Computed values

BaHfBi2 (space group R-3m), -1% biaxial strain in the (0001) plane by r2SCAN → mean atomic volume 34 Å^3/atom
Cs2AgBiBr6 (space group Fm-3m), at 6 GPa by TM → mean atomic volume 31 Å^3/atom
C54 titanium disilicide (space group #70), +1.6% biaxial strain in the (100) plane by PBEsol → mean atomic volume 14 Å^3/atom; vs expt.: unstrained TiSi2 (Fddd): volume 14.14 Å³/atom (diffraction)
SrMgAg$_2$Ga$_2$ (space group #164) by PET-OMAD-S (machine-learned potential) → mean atomic volume 21 Å^3/atom
hexagonal chromium disilicide, -1% biaxial strain in the (0001) plane by PET-OMat-S (machine-learned potential) → mean atomic volume 12 Å^3/atom; vs expt.: unstrained CrSi2 (P6422): volume 12.02 Å³/atom (diffraction)
antifluorite magnesium silicide, -2.4% uniaxial strain along [001] by HSE06 → mean atomic volume 21 Å^3/atom; vs expt.: unstrained Mg2Si (Fm-3m): volume 21.34 Å³/atom (diffraction)
Ta$_2$GaC MAX phase (space group #194), -1.2% biaxial strain in the (0001) plane by r2SCAN → mean atomic volume 14 Å^3/atom
TaNb$_7$Mo$_4$ (space group #139) by BEEF-vdW → mean atomic volume 17 Å^3/atom
KNa$_2$TlCl$_4$ (space group #10) by PET-OMat-S+D3(BJ) (machine-learned potential) → mean atomic volume 27 Å^3/atom
Cs$_2$MoOF$_5$ (space group #107), -3.6% biaxial strain in the (001) plane by PBEsol0 → mean atomic volume 20 Å^3/atom
Zr2ScFe3Pt6 (space group C2/m) by PET-OMat-S (machine-learned potential) → mean atomic volume 16 Å^3/atom
Ti2Ta3VC4 (space group C2) by PET-OMat-S (machine-learned potential) → mean atomic volume 12 Å^3/atom
W$_2$Ru$_3$Al (space group #123) by HSE12s+SOC → mean atomic volume 14 Å^3/atom
AgAlSeTe (space group I212121) by LDA → mean atomic volume 26 Å^3/atom
KNaZn$_2$As$_2$ (space group #164) by PBEsol → mean atomic volume 24 Å^3/atom
Nb$_5$Zn (space group #65) by HSE06 → mean atomic volume 17 Å^3/atom
Ba$_2$Ca$_2$InGa$_3$Al$_4$ (space group #107) by PBEsol → mean atomic volume 25 Å^3/atom
trititanium aluminide (space group #139) by LDA → mean atomic volume 16 Å^3/atom; vs expt.: Ti3Al (P63/mmc): volume 16.72 Å³/atom (300 K, diffraction)
CuBS$_2$ (space group #122), +2.25% biaxial strain in the (100) plane by WC → mean atomic volume 14 Å^3/atom
TiRu$_2$AgAl$_2$ (space group #65) by HSE06 → mean atomic volume 14 Å^3/atom
Os$_4$Si$_3$Ge (space group #146) by MS-PBEl → mean atomic volume 14 Å^3/atom
CaPbO$_2$S (space group #99) by AM05 → mean atomic volume 19 Å^3/atom
VMoN (space group #129) by HSE06 → mean atomic volume 11 Å^3/atom
Cr$_2$MoVN$_4$ (space group #156) by r2SCAN → mean atomic volume 9 Å^3/atom
Ca2AsF (space group Pmmn) by SevenNet-l3i5 (machine-learned potential) → mean atomic volume 23 Å^3/atom
nickel monoxide (space group #166), -3% uniaxial strain along [1-100] by LDA → mean atomic volume 8 Å^3/atom; vs expt.: unstrained NiO (Fm-3m): volume 9.12 Å³/atom (diffraction)
V$_2$Pd (space group #129), at 4 GPa by HSE06 → mean atomic volume 13 Å^3/atom
Ga$_4$PAs$_2$Sb (space group #115) by TPSS → mean atomic volume 24 Å^3/atom
HgZn3S2Se2 (space group P3m1) by r2SCAN → mean atomic volume 23 Å^3/atom
In$_5$P$_4$Sb (space group #44) by SG4 → mean atomic volume 27 Å^3/atom
Cd$_2$Cu (space group #139) by TM → mean atomic volume 17 Å^3/atom
MgZnO$_2$ (space group #187), at 2 GPa by PBEsol → mean atomic volume 11 Å^3/atom